Computed values

According to r2SCAN, BiGaO6Te in P312 has a density of 7.21 g/cm³, an energy above competing phases of -19 meV/atom and a cohesive energy of 4.20 eV/atom.

According to r2SCAN, Hf4N6Zr in Cmcm has a density of 11.27 g/cm³, an energy above competing phases of 24 meV/atom, a cohesive energy of 7.37 eV/atom and a states at Fermi level of 0.23 per eV per atom.

At the r2SCAN level, MgZr4N5 in C2/m (spin-orbit: if heavy) shows a phonon-limited resistivity at 300 K along the best direction in r2SCAN, with any correction for spin-orbit coupling of 20.42 μΩ cm, a ratio of the highest to the lowest resistivity by direction in r2SCAN, with any correction for spin-orbit coupling of 1.76, a phonon-limited resistivity at 77 K by Ziman's formula in r2SCAN, with any correction for spin-orbit coupling of 2.33 μΩ cm, a rise of the phonon-limited resistivity with temperature at 300 K in r2SCAN, with any correction for spin-orbit coupling of 0.433 % per K, a Drude lifetime of the electrons at 300 K in r2SCAN, with any correction for spin-orbit coupling of 5.9 fs and a plasma energy in r2SCAN, with any correction for spin-orbit coupling of 5.56 eV.

At the r2SCAN level, LaRhSe3 in Pnma shows a net magnetic moment of 0.0 μB/atom.

At the r2SCAN level, Y2Zn17 in R-3m shows a shear modulus of 64 GPa and a Young's modulus of 157 GPa.

At the r2SCAN level, In11La6NbO28 in C2 shows a formation energy of -2.5 eV/atom.

According to PBEsol, B3Hf2 in Cmcm has a phonon-limited resistivity at 300 K of 17 μΩ cm.

At the r2SCAN level, a (100)-oriented O7Sn2Sr3 surface in Cmcm shows an ionization energy of 4.5 eV.

At the r²SCAN+rVV10 level, a (201)-oriented CdRh2Th2 surface in P4/mbm shows a work function of 3.3 eV.

At the r2SCAN level, HfN4Zr3 in R-3m shows a shear modulus of 160 GPa and a Young's modulus of 401 GPa.

According to r2SCAN, a (170)-oriented In2IrLa surface in Cmcm has a surface energy of 0.9 J/m2.

At the HSE06 level, Bi5CuS8 in C2 shows a calculated least direct gap of 0.79 eV.

According to r²SCAN+rVV10, InTe4Y5 in I4/m has a volume of 29 Å³/atom.

According to r²SCAN+rVV10, P3SZr2 in P4mm has a formation energy of -1.3 eV/atom.

According to Boltzmann equation in r²SCAN, BaGaLaO4 in P212121 has a share of the lattice thermal conductivity that is tunnelling between modes at 300 K by the Boltzmann equation in r2SCAN of 21.25 %, a ratio of the best direction's lattice thermal conductivity to the worst's at 300 K by the Boltzmann equation in r2SCAN of 1.04, a lattice thermal conductivity in r2SCAN at 300 K in the worst direction of 2.01 W/(m K), a mean width of the phonons, as a share of their frequency, at 300 K by the Boltzmann equation in r2SCAN of 3.14 % and a mean lattice thermal conductivity at 300 K by the Boltzmann equation in r2SCAN of 2.05 W/(m K).

At the r2SCAN level, a (110)-oriented CdO4Sr3 surface in Pm-3m shows a surface energy of 0.9 J/m2.

According to rev-vdW-DF2, AgPd2Pt in R-3m has a calculated band gap of 0.0 eV.

At the r²SCAN+rVV10, from the Fermi surface level, As2HfLi2 in P-3m1 shows a mean plasma frequency of 0.95 eV.

At the r²SCAN+rVV10 level, Ge6Ir7Y4 in Im-3m shows a net magnetic moment of 0.0 μB/atom.

According to r2SCAN, Ba3CoNb2O9 in P-3m1 (remark: the magnetic order is undecided) has a net magnetic moment of 0.0 μB/atom. Experiment gives Ba3CoNb2O9 (P-3m1) a saturation moment per atom of 0.1 μB (powder, in a saturating field, 0.5 K, SQUID magnetometry).

According to Meep, on r²SCAN+rVV10, wurtzite-stannite Ag2HgSe4Sn has a wire-grid extinction ratio at 365 nm of 15.1 dB and a wire-grid transmittance at 365 nm of 72 %.

At the r2SCAN level, AsCuGeS in Pmn21 shows a density of 5.02 g/cm³, an energy above competing phases of -15 meV/atom and a cohesive energy of 3.66 eV/atom.

According to r2SCAN, Co9Sc2Th in R-3m has a volume of 14 Å³/atom.

According to r²SCAN+rVV10, Bi2Cd2Na in P4/nmm has a net magnetic moment of 0.0 μB/atom.

According to strained cells' levels (r²SCAN, without spin-orbit coupling), HgBe2Te3 in Cc has a holes' deformation potential of 2.0 eV.

According to r2SCAN, ZnSnSbP in Cc has a lattice thermal conductivity along a at 300 K by the Boltzmann equation in r2SCAN of 13.35 W/(m K), a lattice thermal conductivity along b at 300 K by the Boltzmann equation in r2SCAN of 13.03 W/(m K), a lattice thermal conductivity along c at 300 K by the Boltzmann equation in r2SCAN of 13.45 W/(m K), a free path beyond which half of the heat is carried at 300 K by the Boltzmann equation in r2SCAN of 171.6 nm, a mean lattice thermal conductivity with one isotope of each element at 300 K by the Boltzmann equation in r2SCAN of 14.04 W/(m K) and a share of the heat-carrying phonons' scattering that is by four-phonon collisions at 300 K by the Boltzmann equation in r2SCAN of 13.0 %.

According to r2SCAN, Sr3Ge2B6O16 in P-1 has a density of 4.10 g/cm³, an energy above competing phases of -8 meV/atom and a cohesive energy of 6.24 eV/atom.

At the r²SCAN+U level, Mo16O44Y in P1 shows a bulk modulus of 35 GPa.

According to r²SCANh, orthorhombic O7Pb2Sb2 in Ima2 has a volume of 14 Å³/atom. In the lab, O7Pb2Sb2 (Ima2) shows a volume of 13.93 Å³/atom (diffraction).

At the r²SCAN's bands fitted to HSE06's (with spin-orbit coupling) level, Mg2Ni3O8 in C2/m shows a band gap of the bands used, in HSE06 with spin-orbit coupling of 2.60 eV.

At the HSE06 level, OPYZn in P4/nmm shows a formation energy of -2.0 eV/atom.

At the r2SCAN level, Sc3AlN2 in P63/mmc shows a spread of the superconducting gap over the Fermi surface in r2SCAN, with any correction for spin-orbit coupling of 233 %, a London penetration depth without defects in r2SCAN, with any correction for spin-orbit coupling of 61 nm, a coherence length without defects in r2SCAN, with any correction for spin-orbit coupling of 433 nm, a product of λ and the phonons' mean square energy in r2SCAN, with any correction for spin-orbit coupling of 396 meV² and a logarithmic mean energy of the phonons that couple of 19.1 meV.